TiVO₄ (C2/c); PBE; atomic volume 10.4 Å³/atom
V₂S₅ (Cmmm), initial space group Cmmm; PBE; lattice constant a 4.627 angstrom; lattice parameter b 14.79 angstrom; c-axis lattice parameter 4.525 angstrom; calculated density 2.812 g/cm3; average nearest-neighbour interatomic distance 2.275 angstrom; shortest interatomic distance involving V 2.216 angstrom; vs experiment: V2S5 (phase not stated): density 3 g/cm³ (288 to 298 K)
LaLuSe₃ (P2₁/m); r2SCAN; conduction-band effective mass 0.57 m_0
Tl6SiGeF14 (Cmmm), -1.2% biaxial strain in the (100) plane; PBEsol; atomic volume 16.5 Å³/atom
BaSc₂ZrS₄ (C2/m), +1.5% biaxial strain parallel to (001), zero out-of-plane strain; PBE; average nearest-neighbour interatomic distance 2.626 angstrom; d_min(Zr–first shell) 2.694 angstrom; first-shell Zr bond distance (max.) 2.723 angstrom
GeSi₂O₆ (C2); PBEsol; conduction-band effective mass 0.52 m_0
ZrSiO₄ (F4̄3m); PBE; lowest optical-branch frequency at the BZ center (negative for an imaginary mode) 47.05 cm-1; relative permittivity εr (electronic contribution, averaged over directions) 2.312; zero-frequency electronic refractive index (directional average) 1.520; birefringence (ne − no) 0.000; vs experiment: ZrSiO4 (zircon, I41/amd): electronic permittivity 3.84 (at optical frequencies, approximate), refractive index 1.923 (at 589 nm, approximate), size of the birefringence 0.059 (high-type zircon)
rhombohedral SbI₃ (R3̄); HSE06@PBE; calculated Eg 2.57 eV; vs experiment: band gap 2.3 eV
2H-AgAlO₂; HSEsol; calculated Eg^dir 4.265 eV
Ni₂GaSb (Pmn2₁), ε_biax = +2.4% in the (001) plane; r2SCAN; D(E) averaged from about 0.2 eV below to about 0.2 eV above EF 0.300 states/eV per atom
LiBr (Fm3̄m), in the unit cell of LiCl; PBEsol0; calculated Eg 7.99 eV; vs experiment: unstrained LiBr (NaCl structure, Fm-3m): band gap 7.6 eV
WS2 (P63/mmc), +3.6% biaxial strain in the (0001) plane, other dimensions held; PET-OMat-S+D3(BJ) (machine-learned potential); energy difference ΔE with respect to the unstrained lattice 37.70 meV/atom; mean in-plane stress σ∥ (positive = tensile) 8.990 GPa
CoNi₃Si₈ (Pm3̄m); SevenNet-l3i5 (machine-learned potential); formation enthalpy -0.40 eV atom⁻¹
MnZrO₃ (R3̄); rigid-ion Morse (force field); atomic volume 12.7 Å³/atom
ReSeTe (P6̄m2); LDA; D(E) averaged from about 0.2 eV below to about 0.2 eV above EF 0.974 states/eV per atom; highest spin magnetic moment among all atomic sites 0.000 μB
KLiNb₂O₆ (R3m), ε_biax = +0.8% in the (0001) plane; r2SCAN; energy difference ΔE with respect to the unstrained lattice 0.807 meV/atom; mean in-plane stress σ∥ (positive = tensile) 1.062 GPa
Ga3AlSb4 (P3m1); PET-OMAD-S (machine-learned potential) (remark: without LO-TO splitting); highest-frequency Γ mode without LO–TO splitting 313 cm-1
BaLiTeF (P4/nmm), ε_biax = -2.4% in the (110) plane; r2SCAN; atomic volume 24.1 Å³/atom
GaAlO₃ (Cm), +2% biaxial strain parallel to (100), zero out-of-plane strain; PBE; average nearest-neighbour interatomic distance 1.863 angstrom; d_min(O–first shell) 1.812 angstrom; first-shell O bond distance (max.) 2.164 angstrom
ZnGeN₂ (P2₁/c); PBEsol; calculated Eg^dir 1.634 eV; vs experiment: ZnGeN2 (orthorhombic, Pna21): band gap 3.3 eV (direct)
TaNbO₅ (Pm), uniaxially strained by +1% along [001]; MACE-MPA-0 (machine-learned potential) (remark: doubtful); energy difference ΔE with respect to the unstrained lattice 0.501 meV/atom; σ_uniaxial (tensile > 0) 1.165 GPa
NaHgVO₄ (Cmcm); PBE+U; lattice constant a 6.449 angstrom; lattice parameter b 9.006 angstrom; c-axis lattice parameter 7.408 angstrom
Ta₂W₂MoN₅ (P3m1), ε_biax = +2.4% in the (0001) plane; PET-MAD-S 1.6 (machine-learned potential); energy difference ΔE with respect to the unstrained lattice 21.43 meV/atom; mean in-plane stress σ∥ (positive = tensile) 13.57 GPa
MnFe₂ (P3̄m1), ε_biax = -0.75% in the (101̄0) plane; PBE; D(E) averaged from about 0.2 eV below to about 0.2 eV above EF 1.191 states/eV per atom; mean Fermi velocity ⟨vF⟩ 2.828 10⁵ m/s; DOS spin polarization near EF 50.69 %; highest spin magnetic moment among all atomic sites 2.090 μB; energy difference ΔE with respect to the unstrained lattice 1.682 meV/atom; mean in-plane stress σ∥ (positive = tensile) -3.050 GPa
Sb₂Te₃ (C2/m); PBE+D3(BJ); calculated Eg 0.00 eV; vs experiment: Sb2Te3 (tetradymite, R-3m): band gap 0.3 eV (298 K)
CoNi₄Si₁₀ (I4/m), ε_biax = +1% in the (001) plane; r2SCAN; D(E) averaged from about 0.4 eV below to about 0.4 eV above EF 0.199 states/eV per atom; mean in-plane stress σ∥ (positive = tensile) 2.224 GPa
PtGeSeTe (R3m); MACE-MPA-0 (machine-learned potential); atomic volume 22.4 Å³/atom
CaMgCr4O8 (Pmmn); PBE+U; lattice constant a 5.941 angstrom; lattice parameter b 10.77 angstrom; c-axis lattice parameter 5.097 angstrom
CsSe₂O₆ (Fd3̄m); MACE-MPA-0 (machine-learned potential); longitudinal wave speed cL in a polycrystal 6.059 km s⁻¹; polycrystalline transverse sound velocity 3.605 km s⁻¹; Debye temperature from elastic constants 494.4 K
Ge₂BiGaTe₅ (P3m1); rev-vdW-DF2 (remark: doubtful: the cells may differ in a second way, such as a distortion that only some of them made, so their differences needn't come from the stated change); D(E) averaged from about 0.2 eV below to about 0.2 eV above EF 0.408 states/eV per atom
AlInGa2O6 (P-3m1), -1.5% biaxial strain in the (10-10) plane; PBE; c-axis lattice parameter 11.92 angstrom; calculated density 5.760 g/cm3; average nearest-neighbour interatomic distance 1.967 angstrom; d_min(Ga–first shell) 1.873 angstrom; first-shell Ga bond distance (max.) 1.994 angstrom; εzz (z normal to the (101̄0) plane) 1.676 %
PbO (P4/nmm), in the unit cell of SnO; rev-vdW-DF2; calculated Eg 0.53 eV; vs experiment: unstrained PbO (tetragonal alpha-PbO, P4/nmm): band gap 1.9 eV (optical measurement)